First-principles data

Compound & Symmetry & System & Method & Remark & Result & experiment \\
\hline
PbSi$_{2}$CGe$_{2}$ & P3m1 & +2% biaxial strain in the (11-20) plane & DFT (r2SCAN) & - & computed VBM–CBM gap 0.0 eV & - \\
TaNbAsP & Pc & +1.5% biaxial strain in the (010) plane & DFT-PBEsol & without LO-TO splitting & highest-frequency Γ mode without LO–TO splitting 366 cm-1 & - \\
Ta$_{3}$Mo$_{5}$ & P-4m2 & - & PET-OMAD-S (machine-learned potential) & - & G$_{Hill}$ 76.16 GPa; VRH-averaged elastic modulus E 205.9 GPa; elastic tensor component C$_{11}$ 328.1 GPa; elastic tensor component C$_{12}$ 204.6 GPa; elastic tensor component C$_{13}$ 164.0 GPa; elastic tensor component C$_{33}$ 366.9 GPa & - \\
CaF2-type nickel disilicide & - & +1.2% biaxial strain in the (111) plane & DFT (r2SCAN) & - & density of states within about 0.2 eV of the Fermi energy 0.277 states/eV per atom; average band velocity magnitude at E$_{F}$ 6.614 10⁵ m/s; Drude plasma energy ħω_p averaged over directions 5.434 eV; ħω_p,ab 5.466 eV; Drude plasma energy ħω_p along the c axis 5.368 eV; orientationally averaged ρλ figure of merit 13.67 10⁻¹⁶ Ω m² & unstrained NiSi2 (Fm-3m): plasma energy = 4.6 eV (Drude fit to optical constants); unstrained NiSi2 (Fm-3m): plasma energy = 4.6 eV \\
Cd$_{2}$SnS$_{2}$Te & P3m1 & - & hybrid DFT (HSE06) & - & formation energy -0.5 eV/atom & - \\
InAlP$_{2}$ & P-4m2 & +3% biaxial strain in the (001) plane & DFT (r2SCAN) & - & volume 24 Å³ per atom & - \\
KPS$_{2}$ & P-3m1 & - & DFT (r2SCAN) & - & m$_{e}$* 0.23 m_0 & - \\
Pd4AuSn & C2/m & -1.5% uniaxial strain along [001] & SevenNet-0 (machine-learned potential) & - & lowest Γ-point phonon frequency excluding acoustic modes (imaginary reported as negative) 65.88 cm-1 & - \\